Calculated properties

CuNb2Si2 (Immm) was studied in r2SCAN, where its volume equals 14.5 Å³/atom.
Within r²SCAN+rVV10, Pd3Ge (I4/mcm) is found to have a volume of 14.7 Å³/atom.
Ag3Au4 (Immm) was studied in r2SCAN, where its volume equals 17.4 Å³/atom.
Bi2Sb2S3 (R-3m) was studied in optB86b-vdW, where its volume equals 27.4 Å³/atom.
MgIrO4 (P21/c) was studied in r2SCAN, where its volume equals 10.8 Å³/atom.
27R-SiC (R3m) was studied in HSE06, where its volume equals 10.3 Å³/atom. As measured, SiC (R3m) has a volume of 10.34 Å³/atom (27-layer polytype, diffraction).
AlZrHf2N (Cmcm) was studied in r2SCAN, where its volume equals 16.9 Å³/atom.
Within r²SCAN+U, Mg2VO3 (I4/mmm) is found to have a volume of 9.6 Å³/atom.
Within r2SCAN, irarsite (IrAsS) (P213) is found to have a volume of 16.4 Å³/atom.
Within r2SCAN, MnOs3 (P63/mmc) is found to have a volume of 13.6 Å³/atom.
K2N2Cl (C2/m) was studied in vdW-DF3-opt2, where its volume equals 23.0 Å³/atom.
Sr2ZnSi3 (Fmmm) was studied in r2SCAN, where its volume equals 23.1 Å³/atom.
Be2Ge2As3P (C2) was studied in r²SCAN+rVV10, where its volume equals 19.0 Å³/atom.
Within r²SCAN+rVV10, In2CdSiAs4 (I-42m) is found to have a volume of 25.9 Å³/atom.
Within HSE06+D3, LuBiTe3 (R3m) is found to have a volume of 31.4 Å³/atom.
Within r2SCAN, Sc3S4 (I-43d) is found to have a volume of 17.9 Å³/atom.
Within r2SCAN, Zn2Li3SbO6 (C2/m) is found to have a volume of 9.6 Å³/atom.
Within r²SCAN+U, Rb2NaMnF6 (I4/mmm) is found to have a volume of 15.0 Å³/atom. Experimentally, Rb2NaMnF6 (I4/mmm) has a volume of 15.15 Å³/atom (diffraction).
ordered PtSe0.5S0.5 (P-4m2) was studied in r2SCAN, where its volume equals 20.1 Å³/atom.
Within r2SCAN, NaZnAl (Imma) is found to have a volume of 19.1 Å³/atom.
ordered Sc0.125Ga0.875N (Cm) was studied in r2SCAN, where its volume equals 11.7 Å³/atom.
IrSbSe4 (C2/m) was studied in r²SCAN+rVV10, where its volume equals 23.9 Å³/atom.
ordered HgTe0.25Se0.75 (R3m) was studied in r²SCAN+rVV10, where its volume equals 30.4 Å³/atom.
Within HSE06+D3, Zn2TeS (R3m) is found to have a volume of 23.2 Å³/atom.